Simulation summary

Formula & Symmetry & Method & Remark & Result & measured \\
\hline
orthorhombic YNiAl2 & Cmcm, orthorhombic & r2SCAN & metallic, and in good metals electrons carry most of the heat & electronic thermal conductivity LσT at room temperature (Wiedemann–Franz) 38 W m⁻¹ K⁻¹; bulk/shear modulus ratio 1.51; longitudinal sound velocity 6.22 km/s; sound velocity vT (shear mode) 3.69 km/s; vm 4.08 km/s; Debye temp. 466 K; κph,min 1.1 W m⁻¹ K⁻¹ & - \\
rhombohedral gallium antimonide (GaSb) & R-3m, rhombohedral & r2SCAN+rVV10 shifted to the HSE06 gap & - & refractive index at 589 nm (E ⊥ c) 4.88; refractive index at 589 nm for light polarized along c 4.45 & GaSb (F-43m): refractive index 4 (at 1700 nm), refractive index 3.9 \\
hexagonal ordered Hf0.5Zr0.5Sb0.5As0.5 & P6_3mc, hexagonal & r2SCAN & - & Bader volume averaged over Hf sites 15.0 Å^3; Bader volume averaged over Zr sites 15.3 Å^3; Bader volume averaged over Sb sites 31.9 Å^3; Bader volume averaged over As sites 25.9 Å^3 & - \\
tetragonal ordered TiPdCuGa0.5Al0.5 & P-4m2, tetragonal & r2SCAN & - & Ti 3d contribution to N(EF) in states per eV per Ti atom 1.05; Pd 4d contribution to N(EF) in states per eV per Pd atom 0.17; Cu 3d contribution to N(EF) in states per eV per Cu atom 0.16; Ga 4s contribution to N(EF) in states per eV per Ga atom 0.014; Ga 4p contribution to N(EF) in states per eV per Ga atom 0.21; Al 3p contribution to N(EF) in states per eV per Al atom 0.26 & - \\
LiFeAs & P4/nmm & r2SCAN & - & bulk modulus K 51 GPa & bulk modulus 57.3 GPa (powder, X-ray diffraction in a helium-loaded diamond anvil cell) \\
orthorhombic Y4GaGe3 & Pmm2, orthorhombic & r2SCAN & - & Y 4d orbital occupancy per atom 2.1; barycentre of the filled part of the Y 4d band referenced to the Fermi energy -1.97 eV; Ga 4s orbital occupancy per atom 1.1; barycentre of the filled part of the Ga 4s band referenced to the Fermi energy -6.31 eV; Ga 4p orbital occupancy per atom 2.3; barycentre of the filled part of the Ga 4p band referenced to the Fermi energy -2.17 eV & - \\
monoclinic SrGeI4 & C2/m, monoclinic & r2SCAN+rVV10 & - & electron mass parallel to the b-axis 0.20 mₑ; effective mass of electrons at an angle of 8° to the crystallographic a axis 0.71 mₑ; electron effective mass along a direction 8° from the reciprocal axis c* 1.8 mₑ & - \\
monoclinic Li5CuS3 & C2/c, monoclinic & r2SCAN shifted to the HSE06 gap & - & direct absorption edge (α = 1 μm⁻¹) 3.52 eV; computed absorption onset relative to the band gap 0.06 eV; direct absorption edge (α = 10 μm⁻¹) 3.96 eV; direct contribution to the absorption coefficient at 589 nm 0.00 per μm; ideal solar cell efficiency for a 0.5 μm thick absorber with direct absorption only 1.2 % & - \\
orthorhombic V5Mn6Al & Immm, orthorhombic & r2SCAN & - & magnetization 0.30 T; spin polarization at the Fermi level 58 % & - \\
Ca2LaRuO6 & Pc & r2SCAN & - & second-order elastic constant C46 5.9 GPa & - \\
tetragonal CaCuCmO3Cl & P4/nmm, tetragonal & r2SCAN & - & in-plane (ab) hole effective mass 5.5 mₑ & - \\
orthorhombic Mg4CoSn & Immm, orthorhombic & r2SCAN & - & plasma energy 2.86 eV; rms band velocity at the Fermi level 5.88 ×10⁵ m/s; product of electrical resistivity ρ and carrier mean free path λ 38.2 ×10⁻¹⁶ Ω m²; lowest Drude plasma frequency 2.44 eV; maximum Drude plasma frequency 3.09 eV; figure of merit ρλ along the optimal transport axis 33.7 ×10⁻¹⁶ Ω m² & - \\